Formula	Symmetry	Case	Theory	Remark	Result	observed
Zr2CS	R3m, no. 160	-	DFT-r2SCAN	-	bulk modulus B_0 173 GPa	Zr2CS (MAX 211): bulk modulus 186 GPa (anvil cell compression)
Pd3CrS4	P42/m	-	DFT-r2SCAN	-	atomic volume 17.7 Å3/atom	-
LaMn2F7	I4/mmm, no. 139	-	DFT-r2SCAN	-	total magnetic moment per atom 0.00 μ_B/atom	-
Li17Cr7O24	C2	-	DFT-r2SCAN	the magnetic order is undecided	site magnetic moment (max.) 1.64 μB; saturation magnetization 0.32 T	-
tetragonal perovskite SrHfO3	-	-	r2SCAN+U	-	density 7.63 g/cc; decomposition energy ΔE_d (compound minus competing phases) 7 meV per atom	SrHfO3 (orthorhombic perovskite, Pnma): density 7.6 g/cm³
CrV4O4F2	P2/m, no. 10	-	r2SCAN+U	-	total magnetic moment per atom 0.00 μ_B/atom	-
CaPt(CN)2	Cmcm, no. 63	-	DFT-r2SCAN	-	formation energy per atom -0.45 eV/atom	-
Heusler Au2MnAl	-	-	DFT-r2SCAN	-	density 12.26 g/cc; decomposition energy ΔE_d (compound minus competing phases) 16 meV per atom; E_coh per atom 3.79 eV/atom; N(E_F) 0.36 per eV per atom	-
Tl4SiS4	P-421c, no. 114	-	DFT-PBE	-	atomic volume 31.4 Å3/atom	-
BiCuSeCl2	Pnma, no. 62	-	r2SCAN+rVV10	-	formation energy per atom -0.76 eV/atom	-
Bi2FeAlO6	C2/m	-	DFT-PBEsol	-	atomic volume 13.1 Å3/atom	-
LiSmSe2	I41/amd, no. 141	-	DFT-r2SCAN	-	density 5.32 g/cc; decomposition energy ΔE_d (compound minus competing phases) 12 meV per atom	-
LiFe3V2O8	C2/m, no. 12	-	r2SCAN+U	-	computed lowest direct bandgap 1.00 eV	-
Mn3Pd2Pt	P4/mmm, no. 123	-	DFT-PBE	-	formation energy per atom -0.35 eV/atom	-
Cu3BS3	C2221, no. 20	-	DFT-HSE06	-	total magnetic moment per atom 0.00 μ_B/atom	-
PbMn(BO3)2	R-3, no. 148	-	r2SCAN+U	-	site magnetic moment (max.) 4.27 μB; saturation magnetization 0.00 T; energy by which FM order is favored over the best competing order -11 meV per magnetic atom	-
ReOs6	Pnma, no. 62	-	DFT-r2SCAN	-	bulk modulus B_0 426 GPa	-
CsYHgSe3	Cmcm, no. 63	-	r2SCAN+rVV10	-	atomic volume 30.9 Å3/atom	volume 30.65 Å³/atom (153 K, diffraction)
Ba3Si4B4O17	P1	compare: mixture	BEEF-vdW against the same mixture	-	formation energy from competing phases (BEEF-vdW) 17 meV per atom	-
Rb4OsO4	C2/m	-	DFT-r2SCAN	-	computed bandgap energy 0.80 eV	-
CaTcO3	Pnma	-	DFT-r2SCAN	-	site magnetic moment (max.) 1.53 μB; saturation magnetization 0.00 T; energy by which FM order is favored over the best competing order -241 meV per magnetic atom	-
CoS	F-43m, no. 216	-	r2SCANh	-	computed bandgap energy 2.17 eV	-
AlHSe	P3m1, no. 156	-	r2SCAN+rVV10	-	total magnetic moment per atom 0.00 μ_B/atom	-
Ca3MnO4	Cmc21	-	r2SCAN+rVV10	-	site magnetic moment (max.) 3.85 μB; saturation magnetization 0.00 T; energy by which FM order is favored over the best competing order -100.7 meV per magnetic atom	-